Computed values

We ran r²SCAN+rVV10 on YAlSe3 (P2_1/c, no. 14) and found that its D_calc is 4.41 g/cm³, its formation energy with respect to competing phases is 50 meV/atom and its cohesive energy of the solid is 4.78 eV atom⁻¹.
When Sc5ZrC4 (C2/m, no. 12) is calculated with r2SCAN meta-GGA (remark: the magnetic order is undecided), the net spin moment is 0.10 Bohr magnetons per atom.
When KAgO (I4/mmm, no. 139) is calculated with r²SCAN+rVV10, the net spin moment is 0.00 Bohr magnetons per atom.
When wurtzite-derived MgGeN2 is calculated with evGW0 from r²SCAN, the evGW0 direct band gap is 4.87 eV. Experimentally, MgGeN2 (Pna21) has a band gap of 4.28 eV (film, optical transmittance).
When PrY7Pd40Sn8 (I4/mmm, no. 139) is calculated with r2SCAN meta-GGA (remark: 4f levels left out), the computed bandgap is 0.00 eV.
When Mg36Ir17Ag (P4/mmm, no. 123) is calculated with r2SCAN meta-GGA, the ΔE_f is -0.34 eV atom⁻¹.
We ran r2SCAN meta-GGA on Fe2CoPt5 (Pbam) and found that its ΔE_f is -0.29 eV atom⁻¹.
We ran r²SCAN+rVV10 on NaBaCa (Imma) and found that its crystal elongation from the Wulff construction is 1.05, its equilibrium morphology flatness is 1.024, its relative area of the most exposed facet family in the Wulff construction is 23 %, its mean surface energy of the equilibrium morphology is 0.42 J m-2, its energy of formation for a particle 5 nanometres in size is 0.179 eV atom⁻¹ and its Wadell sphericity of the Wulff polyhedron is 0.97.
We ran r2SCAN meta-GGA on a (11-21)-oriented surface of Ti3Ni4Ga2 (P-3m1, no. 164) (no spin) and found that its E_vac − E_F is 4.10 eV.
We ran r2SCAN meta-GGA on Hf3Ni5 (Cmcm, no. 63) and found that its mean atomic volume is 14.3 Å3/atom.
When ScTa2Al4 (I4/mmm, no. 139) is calculated with r2SCAN meta-GGA, the net spin moment is 0.00 Bohr magnetons per atom.
We ran HSE06 hybrid DFT on Bi2S3 (R-3m, no. 166) and found that its computed bandgap is 1.28 eV. Experimentally, Bi2S3 (phase not stated) has a band gap of 1.3 eV (direct, approximate).
When Zr5Ga3 (P63/mcm) is calculated with r2SCAN meta-GGA, the G-modulus is 73 GPa and the E-modulus is 180 GPa.
We ran HSE06 hybrid DFT on TaON (C2/m, no. 12) and found that its computed smallest direct gap is 3.64 eV and its computed band gap with SOC is 3.40 eV. As measured, it has a smallest direct gap of 2.59 eV (powder, optical) and an optical gap of 2.15 eV (roughly, at an unstated temperature).
We ran r2SCAN meta-GGA on ordered ZrGe0.5Si1.5 (C222_1, no. 20) and found that its net spin moment is 0.00 Bohr magnetons per atom.
We ran r2SCAN meta-GGA on a (118)-oriented surface of Ti4GaSi7 (I-4m2, no. 119) and found that its surface energy σ is 1.74 J m-2.